First-principles data

When TaInC2 [P6_3mc] is calculated with DFT-PBEsol, the volume is 15.3 Å3/atom.
When SnSi5C6 [P31m] is calculated with WC, the volume is 11.2 Å3/atom.
We ran SevenNet-0 (machine-learned potential) on ordered In0.25Ga0.375Al0.375N [Cm] (under uniaxial strain of +1% in the [001] direction) and found that its volume is 12.4 Å3/atom.
We ran DFT-r2SCAN on Hf2ZrSr3O9 [P4/mmm] and found that its volume is 14.0 Å3/atom.
We ran PET-OMat-S+D3(BJ) (machine-learned potential) on ordered Ga0.125Al0.875As [P-4m2] ((001) in-plane biaxial strain of +1%) and found that its volume is 23.0 Å3/atom.
When AlFeCo2 [Cmmm] is calculated with DFT-PBEsol, the volume is 11.2 Å3/atom.
When Heusler Zn2AgAu is calculated with SevenNet-l3i5 (machine-learned potential), the volume is 16.2 Å3/atom. Measurements on it find a volume of 15.60 Å³/atom (diffraction).
When ordered Ba0.5Sr0.5TiO3 [P4mm] (under uniaxial strain of +2.4% in the [100] direction) is calculated with r2SCAN+D3(BJ), the volume is 12.4 Å3/atom.
When Pt [Fm-3m] is calculated with DFT-r2SCAN, the volume is 15.3 Å3/atom. Measurements on it find a volume of 15.09 Å³/atom (diffraction).
We ran DFT-PBE on CsMnI3 [P63/mmc] and found that its volume is 42.3 Å3/atom. In the lab, it shows a volume of 40.42 Å³/atom (diffraction).
When Ag3Ir3Mo2W4 [Pm] ((001) in-plane biaxial strain of -3%) is calculated with DFT-r2SCAN, the volume is 15.0 Å3/atom.
When Ta2W [P-3m1] is calculated with MACE-MPA-0 (machine-learned potential), the volume is 17.7 Å3/atom.
When chalcopyrite MgSiN2 (under uniaxial strain of +0.8% in the [001] direction) is calculated with DFT-r2SCAN, the volume is 10.6 Å3/atom.
We ran DFT-r2SCAN on ordered Sn0.5Si0.5O2 [R-3m] and found that its volume is 22.3 Å3/atom.
When Ga3YN4 [Pmmm] is calculated with PET-OMat-S (machine-learned potential), the volume is 11.2 Å3/atom.
When Ag3Au [Pmmn] (under uniaxial strain of -2.4% in the [010] direction) is calculated with PET-OMat-S (machine-learned potential), the volume is 17.7 Å3/atom.